Simulation summary

Formula; Symmetry; Theory; K_0 [GPa]; experiment
DyMnO3; Pnma; r²SCAN+U; 177; bulk modulus = 192 GPa (orthorhombic, synchrotron XRD)
TiCoP; Pnma; r2SCAN meta-GGA; 226; -
Th3P4-type La3S4; -; r2SCAN meta-GGA; 79; bulk modulus = 74 GPa
Sc3Pt4In; R-3m, no. 166; r2SCAN meta-GGA; 146; -
PaIr3; Pm-3m; r2SCAN meta-GGA; 275; -
GaRuO4; P21/c, no. 14; r2SCAN meta-GGA; 225; -
HfV2; I4122, no. 98; r2SCAN meta-GGA; 117; HfV2 (Fd-3m): bulk modulus = 117 GPa (sound velocity)
YAlSn; Cmcm, no. 63; r2SCAN meta-GGA; 72; -